Calculated properties

orthorhombic PbO in Pnma (at 1 GPa) was studied in rVV10, where its cell volume per atom equals 19 Å³ per atom. As measured, PbO (P4/nmm) at ambient pressure has a volume of 19.83 Å³/atom (295 K, diffraction).
rhombohedral Ti2GeC in R-3m was studied in r2SCAN meta-GGA, where its D_calc equals 5.577 g cm⁻³, its avg. NN distance rNN equals 2.279 Å, its cell length a equals 3.092 Å, its lattice parameter c equals 19.47 Å and its ⟨dNN⟩ (C site, 6-fold coordination) equals 2.121 Å. As measured, Ti2GeC (P63/mmc) has a density of 5.68 g/cm³ (theoretical density from lattice parameters).